Computed values

Formula & Symmetry & System & lab value & Functional & Remark & Result \\
\hline
ZrWSi & No. 46 & - & - & WC & doubtful: it includes the strain energy of another functional's geometry & enthalpy of formation -0.45 eV per atom \\
Ge2BiSbTe5(010) surface & No. 8 & 9.2-Å-thick slab & - & PBEsol & doubtful: it includes the strain energy of another functional's geometry & surface energy σ 0.30 J/m² \\
LaYAl2O6 & No. 44 & neutral yttrium vacancy (V(Y)), supercell of 40 atoms & - & r2SCAN & - & average outward displacement of the defect's nearest neighbors 0.199 Å; largest host-atom relaxation distance 0.248 Å \\
BiSbI6 & No. 146 & two-dimensional crystal, 1-layer slab & - & MACE-MPA-0+D3(BJ) (machine-learned potential) & - & energy of cleavage 0.20 J/m² \\
SrAuSi3 & I4mm & Ag substituting for Au, 1 in 5 & - & revPBE & - & electronic density of states near the Fermi level (within about 0.4 eV) 0.285 states/eV per atom \\
MgGeN2 & P3m1 & (11-20) surface, 6.4 Å film & MgGeN2 (Pna21): band gap = 4.28 eV (film, optical transmittance) & HSE06 & - & calculated electronic band gap 2.24 eV \\
Cu3In2AlO6 & C2/m & - & - & AM05 & - & calculated E_g (direct) 1.183 eV \\
Ta3Al3C5 & No. 8 & - & - & PBE & doubtful: it includes the strain energy of another functional's geometry & enthalpy of formation -0.13 eV per atom \\
orthorhombic cobalt ditelluride & - & - & formation enthalpy = -19.5 kcal/mol (measured at 603-723 K, corrected to 298 K with estimated heat capacity change, emf cell) & PBE & doubtful & enthalpy of formation -0.13 eV per atom \\
TaSiC2 & No. 156 & nitrogen substituting for carbon (N(C)) (next to 3 Si and 1 Ta), 1 out of 18 & - & PBE & doubtful & electronic density of states near the Fermi level (within about 0.4 eV) 0.398 states/eV per atom \\
NbW & Cmmm & (010) surface, 11.4 Å film & - & PBEsol+SOC & - & WF 4.66 eV \\
ordered Ge0.5Si0.5O2(100) surface & No. 113 & 6.5-Å-thick slab & - & PBEsol & - & electron affinity 5.48 eV \\
Ga2AlP2Sb(11-20) surface & No. 156 & 4.1-Å-thick slab & - & HSE06 & - & calculated electronic band gap 2.51 eV \\
BaNi2As2(001) surface & No. 12 & 11.9-Å-thick slab & - & PBE & - & WF 4.12 eV \\
SnPbS2(110) surface & No. 123 & 5.9-Å-thick slab & bulk SnPbS2 (Pnma): optical gap = 1.05 eV & HSE06 & - & calculated electronic band gap 2.01 eV \\
TiWNi2 & P4/mmm & (110) surface, 5.6 Å film & - & PBEsol & - & WF 4.17 eV \\